formula, space group, method, calculated bandgap [eV], expt.
BiI₃ (bismuth iodide), "Cmcm, no. 63", HSE06, 2.44, "BiI3 (trigonal layered, R-3): band gap 1.73 eV (bulk)"
KCaVO₄ (potassium calcium vanadium oxide), "Pnma, no. 62", r²SCAN, 4.13, -
Zn₂V₂O₇ (zinc vanadium oxide), "P2₁/c, no. 14", HSE06, 4.44, -
CaB₂F₈, "P2₁/c, no. 14", r²SCAN, 9.27, -
Mg4CdS5, I-4, an optimally tuned hybrid with spin-orbit coupling, 4.99, -
TiNbN₂ (titanium niobium nitride), "I4₁/amd, no. 141", r²SCAN, 0.00, -
Ni₃Pb₂Si (nickel lead silicide), "P6₃/mmc, no. 194", r²SCAN, 0.00, -
LiMgVO₄ (lithium magnesium vanadium oxide), "I4̄, no. 82", PBE0, 6.31, "LiMgVO4 (Cmcm): band gap 3.43 eV (powder, UV-Vis diffuse reflectance)"